1. Y2IrZn [P4/mmm, tetragonal]: PBEsol volume 20.6 Å3/atom
2. Ni2Cu [Immm, orthorhombic]: r²SCAN-L volume 11.0 Å3/atom
3. Cu4ScInAl2S4Se4 [C2, monoclinic], biaxial ε_∥ = -2%, (100) plane: CHGNet 0.3.0 (machine-learned potential) volume 21.4 Å3/atom
4. NbPdSi [Pnma, orthorhombic], biaxial ε_∥ = -2.4%, (010) plane: PET-OMAD-S (machine-learned potential) volume 14.5 Å3/atom
5. Co3Al2 [R-3m], +0.8% uniaxial strain along [0001]: MACE-MPA-0 (machine-learned potential) volume 12.8 Å3/atom
6. Nb [Im-3m], -1% uniaxial strain along [001]: ADP (force field) volume 17.7 Å3/atom; vs measured: unstrained Nb (Im-3m): volume 17.98 Å³/atom (diffraction)
7. titanium [P6/mmm, hexagonal], +1% [0001] uniaxial strain: HSE12s volume 17.0 Å3/atom; vs measured: unstrained Ti (P63/mmc): volume 17.66 Å³/atom (diffraction)
8. ordered VSe1.75S0.25 [P3m1, trigonal], ferromagnetic order: r²SCAN+D3(BJ) volume 19.9 Å3/atom
9. VGeO4 [Pmmn, orthorhombic]: PBEsol volume 9.6 Å3/atom
10. LuAgSi [P-62m]: MACE-MPA-0 (machine-learned potential) volume 19.2 Å3/atom
11. Pt16BiP [C2/m, monoclinic]: PET-OMat-S (machine-learned potential) volume 16.2 Å3/atom
12. U3ReO12 [Im-3m, cubic], biaxial ε_∥ = +2.25%, (110) plane: PBEsol volume 17.0 Å3/atom
13. Bi2TlS4Cl [C2/m, monoclinic], P = 1.5 GPa: PBEsol volume 22.6 Å3/atom
14. cupric oxide [P4_2/mmc, tetragonal], biaxial ε_∥ = +0.75%, (110) plane: r2SCAN volume 10.8 Å3/atom; vs measured: unstrained CuO (C2/c): volume 9.85 Å³/atom (diffraction)
15. WTa3Co7Cu [P3m1, trigonal]: EAM (force field) volume 13.0 Å3/atom
16. MnFe3Si4 [R3, rhombohedral], biaxial ε_∥ = -0.8%, (0001) plane: PBEsol volume 10.8 Å3/atom
17. Ru2VCr2N5 [R3m, rhombohedral]: MACE-MPA-0 (machine-learned potential) volume 9.3 Å3/atom
18. Ti5Pt4Au [P4/mmm, tetragonal]: PBEsol volume 15.2 Å3/atom
19. Si5CSn4 [R3m, rhombohedral], P = 6 GPa: PET-OMat-S (machine-learned potential) volume 22.2 Å3/atom
20. Cr3Rh4 [I4/mmm, tetragonal], biaxial ε_∥ = +3%, (001) plane: PBEsol volume 13.0 Å3/atom
21. vacancy-ordered double perovskite rubidium hexachlorotellurate [Fm-3m, cubic]: SCAN volume 29.7 Å3/atom; vs measured: volume 29.77 Å³/atom (diffraction)
22. BaPd2Ga [R-3m]: PBEsol volume 23.0 Å3/atom
23. Ti2Ag5 [R-3m]: r2SCAN volume 17.3 Å3/atom
24. In3Ga3Sb2As4 [P3m1]: vdW-DF2 volume 31.8 Å3/atom